Calculated properties

Calculations on calcite-type zinc carbonate (at 10 GPa) with GGA-PBE yield a calculated band gap of 3.8 eV.
Calculations on trigonal ZnCdMgS3 [P3m1, trigonal] with r²SCAN+D3(BJ) yield a calculated band gap of 2.3 eV.
With PBE0@PBE, we obtain for antifluorite K2Se [Fm-3m] (at 2 GPa) a calculated band gap of 4.0 eV.
With HSE06 hybrid DFT, we obtain for chalcopyrite GaP0.5As0.5 a calculated band gap of 2.1 eV. In the lab, GaP0.5As0.5 (alloy, F-43m) shows a band gap of 2.0 eV (300 K).
With r²SCAN+SOC, we obtain for C15 LaRh2 [Fd-3m] a calculated band gap of 0.0 eV. When it is measured, the band gap is 0 eV (a metal, no gap).
Calculations on tetragonal Ga2AsN [P-4m2, tetragonal] with GGA-PBEsol yield a calculated band gap of 0.0 eV.
Calculations on cubic zinc sulphide (at 2.5 GPa) with GW (G₀W₀@PBE) yield a calculated band gap of 3.5 eV. When ZnS (F-43m) at ambient pressure is measured, the band gap is 3.7 eV (295 K, optical transmission).
Calculations on cubic antiperovskite Sr3NBi with GGA-PBEsol yield a calculated band gap of 0.2 eV. Measurements on it find a band gap of 0.89 eV (powder, diffuse reflectance).
With PBE+D3, we obtain for zinc-blende aluminum arsenide (under uniaxial strain of +1% in the [001] direction, other dimensions fixed) (remark: doubtful) a calculated band gap of 1.4 eV. Experimentally, unstrained AlAs (zincblende, F-43m) has a band gap of 2.15 eV (300 K, indirect).
With r2SCAN meta-GGA, we obtain for w-boron nitride [P6_3mc, hexagonal] a calculated band gap of 5.7 eV. Measurements on BN (hexagonal, P63/mmc) find a band gap of 6.4 eV (approximate).
Calculations on CSi2 [P3m1] with GGA-PBE yield a calculated band gap of 0.0 eV.
Calculations on cubic W3Nb [Pm-3m, cubic] (at the lattice parameters of NbIr3) with DFT-LDA yield a calculated band gap of 0.0 eV.